Simulation summary

trigonal Li₂Ta₂SeS₃ (P3m1), +1.5% uniaxial strain parallel to [11̄00] by PBEsol -> cell volume per atom 15.9 Å³/atom
tetragonal B₂NAs (I4̄2d) by HSE06 -> computed band gap 2.99 eV
orthorhombic FeGeO₃ (Pmma) by rVV10 -> K_0 71 GPa; vs experiment: FeGeO3 (phase not stated): bulk modulus = 90 GPa
hexagonal Nb₄InGeN₂ (P6̄m2) by TPSS -> computed band gap 0.00 eV
Cd3Be3Se4Te2 (P3m1) by r²SCAN+SOC -> cell volume per atom 24.7 Å³/atom
rhombohedral Ca₂Pd₃Au (R3̄m) by r2SCAN (remark: without LO-TO splitting) -> highest phonon wavenumber at q = 0 (without LO–TO splitting) 235 cm-1
monoclinic In₂Ga₄TeS₃Se₂ (Cm) by r²SCAN+D3(BJ) -> cell volume per atom 26.4 Å³/atom
KRbAl2Se4 (Pm), on the lattice of KRbAl2S4 by HISS+SOC -> computed direct gap E_g,dir 4.445 eV
cubic Be₃ZnSe₄ (P4̄3m), pressurized to 5 GPa by r2SCAN (remark: without LO-TO splitting) -> highest phonon wavenumber at q = 0 (without LO–TO splitting) 588 cm-1
AuAlTe2 (I-42d) by rev-vdW-DF2 -> cell volume per atom 30.8 Å³/atom
Ga2Al2As3Sb (Cmm2) by r2SCAN -> computed band gap 0.82 eV
trigonal NbW₃CN₃ (P3m1) by LDA -> N(E) within ~0.2 eV of E_F 0.374 states/eV per atom
tetragonal Mo₂Ag₂Cu (I4mm) by EAM (force field) (remark: doubtful: it relaxed to a cell whose proportions differ from the given one's by over 8%) -> lowest optical-branch frequency at the BZ center (negative for an imaginary mode) 71.97 cm-1
elpasolite Cs₂NaYCl₆ by PBEsol -> cell volume per atom 30.3 Å³/atom; vs experiment: volume = 30.97 Å³/atom (diffraction)
LuSnSbO6 (P312) by r²SCAN+D3(BJ) -> cell volume per atom 12.6 Å³/atom
triclinic AgZn₃InS₅ (P1), pressurized to 4 GPa by r2SCAN (remark: without LO-TO splitting) -> highest phonon wavenumber at q = 0 (without LO–TO splitting) 369 cm-1